First-principles data

With MACE-MPA-0 (machine-learned potential), we obtain for Ag$_{6}$AsPO$_{8}$ (space group P23) an ω$_{max}$(Γ) of the simulation cell of 875.3 cm⁻¹ and an E$_{mix}$ (ref. Ag$_{3}$PO$_{4}$ and Ag$_{3}$AsO$_{4}$, both P-43n) of 1.534 meV atom⁻¹.

With PBE+D3, we obtain for the (11-20) surface of BaSi2 (space group P6/mmm) (8.2 Å film) (remark: doubtful: it includes the strain energy of another functional's geometry) a specific surface energy of 0.47 J/m2.

With r2SCAN, we obtain for a freestanding sheet of CdI2-type iron(II) iodide (2 layers) (remark: not the ground state) a WF of 4.99 eV.

Calculations on NbNaSeS (space group P-6m2) with LDA yield an E$_{f}$ of -1.26 eV atom⁻¹.

Calculations on NiCoGeSi(100) (space group P2$_{1}$) (9.2 Å film) with PBEsol yield a WF of 4.75 eV.

With PBE+D3(BJ), we obtain for a sheet of NbS2 (space group P-3m1) (2 layers) a cleavage energy of 0.64 J/m2.

Calculations on a freestanding sheet of rhombohedral boron nitride (3 layers) with HSE06@PBE (remark: doubtful) yield an electron affinity χ of 0.84 eV. Experiment gives BN (cubic, F-43m) an electron affinity of -0.3 eV.

With PBEsol, we obtain for Pt$_{2}$Nb$_{2}$SSe$_{7}$ (space group Pm) a density of states within about 0.4 eV of the Fermi energy of 0.412 states/eV per atom.

With optB88-vdW, we obtain for a freestanding sheet of PtSnSe$_{4}$ (space group C2/m) (1 layer) an electron affinity χ of 4.90 eV.

Calculations on PdBi$_{2}$(100) (space group I4/mmm) (5.0 Å film) with PBE yield a WF of 3.97 eV.

Calculations on Cd on a lattice site in rhombohedral antimony (space group R-3m) (1 in 32) with PBEsol yield a cell length a of 4.298 Å, a unit cell dimension c of 11.07 Å, an average distance from the dopant site to its 6 nearest neighbors of 3.059 Å and a ΔV$_{atom}$/V$_{atom}$ of -0.827 %.

Calculations on a sheet of In6TeSe2S3 (space group Cm) (2 layers) with r2SCAN+D3(BJ) (remark: doubtful: it includes the strain energy of another functional's geometry) yield a cleavage energy of 0.25 J/m2.

With PW91, we obtain for the (100) surface of CaLi2 (space group I4/mmm) (13.3 Å film) a WF of 2.84 eV.

With HSE06@PBE, we obtain for a neutral O vacancy (site 5 of 5) in SiO2 (space group C2) (24-atom cell) a calculated largest gap near E$_{F}$ of 6.489 eV and a calculated electronic gap between occupied and empty levels of 6.489 eV. As measured, undoped SiO2 (amorphous) has a band gap of 8.8 eV (photoconductivity threshold taken as the gap).

With LDA, we obtain for a sheet of WSSe (space group P-3m1) (1 layer) (remark: doubtful) an electron affinity χ of 3.86 eV.

With PET-OMat-S (machine-learned potential), we obtain for Si$_{2}$SnGe (space group P-4m2) a Debye temperature from elastic wave velocities of 353.6 K.

With PET-MAD-S 1.6 (machine-learned potential), we obtain for Ag$_{3}$Zn (space group Imm2) a Debye temperature from elastic wave velocities of 236.1 K.

With PBEsol, we obtain for MoHfN$_{2}$(11-20) (space group P-6m2) (4.4 Å film) a specific surface energy of 2.58 J/m2.

Calculations on a neutral missing Mg atom (site 2 of 2) in Zn$_{4}$Mg$_{2}$S$_{3}$Te$_{3}$ (space group P3m1) (36-atom cell) with PBEsol yield an average outward displacement of the defect's nearest neighbors of -0.029 Å and a maximum atomic displacement in the host lattice of 0.273 Å.

With PET-OMat-S (machine-learned potential), we obtain for Zn$_{5}$MgS$_{6}$ (space group P31m) an atomic volume of 20.7 Å³/atom.

Calculations on a freestanding sheet of MoWTaS$_{6}$ (space group Cm) (1 layer) with rVV10 yield a cleavage energy of 0.48 J/m2.

With r2SCAN, we obtain for Hf$_{2}$SnSiO$_{8}$ (space group Imm2) a direction-averaged hole mass m$_{h}$ (harmonic mean) of 1.730 m_0 and an E$_{mix}$ (ref. SnSi$_{3}$O$_{8}$ and SnHf$_{3}$O$_{8}$, both Immm) of 75.45 meV atom⁻¹.

Calculations on Sn$_{3}$HfO$_{8}$ (space group C222) with PBEsol yield a calculated largest gap near E$_{F}$ of 2.438 eV and a calculated electronic gap between occupied and empty levels of 2.438 eV.

With HSE06@PBE, we obtain for a freestanding sheet of α-tin monoselenide (space group Pnma) (1 layer) (remark: doubtful: differences from other cells or methods may come from unequal k-meshes, smearings or other settings) an electron affinity χ of 3.22 eV. Experimentally, SnSe (orthorhombic (GeS-type, Pnma)) has an electron affinity of 4.03 eV ((100) face, photoemission plus optical absorption).

With r2SCAN+D3(BJ), we obtain for Cd2TeS (space group P-4m2) a direction-averaged hole mass m$_{h}$ (harmonic mean) of 0.249 m_0, a modulus of rigidity (Hill average) of 14.54 GPa, a Hill Young's modulus E$_{H}$ of 39.84 GPa, an isotropic Poisson ratio (VRH) of 0.370, a longitudinal wave velocity of the polycrystalline aggregate of 3.615 km/s and a transverse sound velocity v$_{t}$ of the polycrystalline aggregate of 1.643 km/s.

With MACE-MPA-0 (machine-learned potential), we obtain for neutral H in an interstitial position in ditungsten boride (space group I4/mcm) (24-atom cell, W-rich) an E$_{f}$ of 0.52 eV.

With HSEsol, we obtain for BaSrSbVO6 (space group Pm) a largest single-site spin moment (m$_{max}$) of 0.521 μB.

Calculations on PtCoGeSi(001) (space group P2$_{1}$) (16.5 Å film) with revPBE yield a WF of 4.93 eV.

With PBEsol, we obtain for substitutional Zr on the Nb site in NbSiAs (space group P4/nmm) (1 in 8) a density of states within about 0.4 eV of the Fermi energy of 0.243 states/eV per atom.

Calculations on a (110)-oriented slab of mercury selenide (about 9 Å thick) with WC yield an electron affinity χ of 4.73 eV.

With HSE06+D3(BJ), we obtain for a freestanding sheet of antimony(III) telluride (space group R-3m) (1 layer) a calculated lowest direct bandgap of 1.237 eV.

Calculations on a sheet of Sb2Se3 (space group Pnma) (2 layers) with PBE+D3(BJ) yield an ionization energy of 4.95 eV. Measurements on Sb2Se3 (orthorhombic, Pbnm setting, Pnma) find an ionisation energy of 5.13 eV ((100) face, XPS valence band edge and secondary electron cut-off).